1. WMoTe4 (Pmmn), +0.75% uniaxial strain along [001]: rVV10 mean atomic volume 26.7 Å³/atom
2. Na3AsSe3 (P213), +1.2% biaxial strain in the (001) plane: HSE03 calculated bandgap 2.68 eV
3. clinocervantite (SbO2), uniaxial strain ε = -0.8% along [001]: HSE06@PBE calculated Eg (direct) 3.350 eV; vs experiment: unstrained SbO2 (Pna21): band gap = 3.26 eV (powder, UV-vis absorption at room temperature)
4. spinel MgCr2S4: GGA-PBEsol mean atomic volume 18.2 Å³/atom
5. PbFe2HfO6 (R32): GGA-PBE (remark: not the ground state) mean atomic volume 11.4 Å³/atom
6. FeB (I41/amd): PET-OMat-S (machine-learned potential) formation energy from the elements -0.38 eV/atom; vs experiment: FeB (orthorhombic, Pnma): formation enthalpy = -72.8 kJ/mol, or -0.377 eV/atom (298 K)
7. NaF2, freestanding sheet: GGA-PBEsol formation energy from the elements -1.63 eV/atom
8. luzonite-type InGa3As4: PET-OMAD-S+D3(BJ) (machine-learned potential) mean atomic volume 23.3 Å³/atom
9. Ti4SSe7 (P3m1), same cell size and shape as Mo4SSe7: LDA density of states within about 0.4 eV of the Fermi energy 0.501 states/eV per atom
10. La2Cu2In (P4/mbm): MACE-MPA-0 (machine-learned potential) mean atomic volume 24.4 Å³/atom; vs experiment: volume = 24.39 Å³/atom (diffraction)
11. wurtzite GaN (P63mc): GW (G₀W₀@PBE) calculated Eg (direct) 2.624 eV; vs experiment: band gap = 3.39 eV (bulk)
12. AlB2-type ScB2 (P6/mmm), uniaxial strain ε = -0.5% along [1-100]: MACE-MPA-0 (machine-learned potential) mean atomic volume 10.0 Å³/atom; vs experiment: unstrained ScB2 (P6/mmm): volume = 10.08 Å³/atom (diffraction)
13. Mo2SSe2Te (P3m1), +1.6% biaxial strain in the (0001) plane, other dimensions held: LDA (remark: doubtful: the gap is so narrow that the bands may be crossed or inverted) calculated Eg (direct) 0.678 eV
14. MoSSe (P-6m2): GW (G₀W₀@PBEsol) calculated bandgap 1.03 eV; vs experiment: MoSSe (Janus 1H monolayer, P3m1): optical gap = 1.75 eV (monolayer, 77 K, photoluminescence)
15. ScTaO4 (Cmmm), same cell size and shape as AlTaO4: GGA-PBE reciprocal of the direction-averaged inverse hole effective mass 1.896 m_0
16. Sr2GaTaN4 (P4mm): MACE-MPA-0+D3(BJ) (machine-learned potential) mean atomic volume 15.0 Å³/atom
17. C15 Be2Ti, pressure: 9 GPa: r²SCAN density of states within about 0.2 eV of the Fermi energy 0.329 states/eV per atom, spin polarisation in the vicinity of the Fermi level 40.55 %, largest local spin magnetic moment μ_spin 0.835 μ_B
18. SiSn (I-4m2): r²SCAN length of lattice vector a 5.319 Å, c-axis length 3.050 Å, ρ 5.651 g/cm^3, average nearest-neighbor distance ⟨dNN⟩ 2.767 Å, minimum distance from Si to its nearest neighbors 2.767 Å, distance from silicon to the furthest atom in its first coordination sphere 3.050 Å
19. Y4BiAsO4 (C2/m): MACE-MPA-0 (machine-learned potential) bulk modulus B0 85 GPa
20. NbO2 (I41/amd): GGA-PBEsol length of lattice vector a 4.001 Å, c-axis length 8.713 Å, ρ 5.948 g/cm^3, average nearest-neighbor distance ⟨dNN⟩ 2.001 Å, minimum distance from O to its nearest neighbors 2.001 Å, distance from oxygen to the furthest atom in its first coordination sphere 2.139 Å; vs experiment: NbO2 (I41/a): density = 5.9 g/cm³ (single crystal, 293 K)
21. β-LiAl (Fd-3m), +3% uniaxial strain along [001], other dimensions held: GGA-PBE lowest optical phonon frequency at Γ (imaginary shown as negative) 245.5 1/cm
22. HfTiN2 (P4/mmm), uniaxial strain ε = +1.6% along [110]: PET-OMat-S (machine-learned potential) lowest optical phonon frequency at Γ (imaginary shown as negative) 188.6 1/cm
23. Ta2NbPAs2 (Pm): GGA-PBEsol ρ 9.995 g/cm^3, average nearest-neighbor distance ⟨dNN⟩ 2.477 Å, length of lattice vector a 5.122 Å, unit cell dimension b 3.361 Å, c-axis length 6.582 Å, angle β between the conventional lattice vectors a and c 111.2 °
24. ZnHgS2 (P-4m2), +1.5% strain along [100], no Poisson relaxation: Stillinger-Weber (force field) (remark: without LO-TO splitting) highest-frequency Γ mode without LO–TO splitting 433 1/cm
25. MoS2, freestanding sheet, strained -0.8% along both in-plane axes: GGA-PBEsol average nearest-neighbor distance ⟨dNN⟩ 2.386 Å, z_max − z_min of the atomic positions 3.135 Å, minimum distance from Mo to its nearest neighbors 2.386 Å, distance from molybdenum to the furthest atom in its first coordination sphere 2.386 Å
26. Cs2TiBrI5 (I4mm): HSEsol calculated Eg (direct) 1.624 eV
27. K2BiNbO6 (Pmm2): GGA-PBEsol mean atomic volume 13.8 Å³/atom
28. CaZn2P2 (P-3m1), uniaxial strain ε = -3% along [0001]: GGA-PBEsol mean atomic volume 18.2 Å³/atom; vs experiment: unstrained CaZn2P2 (P-3m1): volume = 19.31 Å³/atom (diffraction)
29. In2GaP3 (I-4m2): r²SCAN (remark: without LO-TO splitting) highest-frequency Γ mode without LO–TO splitting 349 1/cm
30. EuGd2Ta2O9 (I4/mmm): PBE+U length of lattice vector a 3.944 Å, c-axis length 25.13 Å
31. W3Mo5N8 (P-6m2), uniaxial strain ε = +1.5% along [0001]: PET-OMAD-S (machine-learned potential) mean atomic volume 10.0 Å³/atom
32. TiSnO4 (R-3m): BLYP (remark: doubtful: it includes the strain energy of another functional's geometry) formation energy from the elements -2.02 eV/atom